First-principles data

ScGe2 (Cmcm) | HISS | computed energy band gap: 0.00 eV [observed: band gap = 0 eV (a metal, no gap)]
tetragonal ZnPd2In (P4/mmm) | PBEsol | min. optical phonon freq. at Γ (imag. as negative): 111.3 cm^-1
tetragonal MgZr2Si (P4/mmm), constrained to the MgZr2Ga lattice | PBEsol | mean density of states in a window of roughly ±0.2 eV centred on EF: 0.889 states/eV per atom | average vF: 3.580 10⁵ m/s | intraband plasma frequency ωp (isotropic average): 4.660 eV | intraband plasma frequency ωp (E ∥ ab): 4.741 eV | c-axis Drude plasma frequency: 4.495 eV | ⟨ρλ⟩ (orientational average): 10.15 10⁻¹⁶ Ω m²
rhombohedral Au3GaAlSb5 (R3m) | HSE06 | formation enthalpy: 0.05 eV per atom
SrPbHg2O2S2 (P3m1) | rev-vdW-DF2 | V/N: 22.7 Å^3/atom
orthorhombic Mg3ZnO4 (Pmm2), P = 4 GPa | LC-ωPBE | computed minimum direct band gap: 10.11 eV
TaPt2 (Cmcm) | PBEsol | formation enthalpy: -0.76 eV per atom
monoclinic K2AcLaSe4 (P2/m) | r2SCAN | static dielectric constant ε0: 11.6
V5Pt (P-1) | r2SCAN | mean density of states in a window of roughly ±0.4 eV centred on EF: 0.810 states/eV per atom
MoSi2-type Ti2Pd (I4/mmm), -2.25% uniaxial strain along [100] | PET-OMAD-S (machine-learned potential) | V/N: 15.5 Å^3/atom [observed: unstrained Ti2Pd (I4/mmm): volume = 16.00 Å³/atom (diffraction)]
CdSnP2 chalcopyrite, +2.25% [001]/[100] shear strain | HSE06 | average nearest-neighbor distance: 2.530 Å | minimum distance from Cd to its nearest neighbors: 2.576 Å | longest center-to-vertex distance in the Cd coordination polyhedron: 2.587 Å
orthorhombic CaCu2 (Imma) | r2SCAN | λep: 0.206 | 300 K electron mean free path: 15.90 nm
tetragonal CaRh2ZnSi (I4mm), P = 5 GPa | PBEsol | mean density of states in a window of roughly ±0.2 eV centred on EF: 0.268 states/eV per atom
rhombohedral InCrO2 (R-3m), biaxial ε∥ = +0.5%, (11-20) plane | PBEsol | V/N: 12.7 Å^3/atom
tetragonal Sc6Os3RuAu2 (I4mm) | PBEsol | formation enthalpy: -0.60 eV per atom
monoclinic Zr2SnS6 (C2/m) | rVV10 | hole effective mass (harmonic mean over directions): 0.630 m_0 | modulus of rigidity (Hill average): 20.23 GPa | Hill Young's modulus EH: 51.19 GPa | ω_max(Γ) of the simulation cell: 324.5 cm^-1 | isotropic Poisson ratio (VRH): 0.265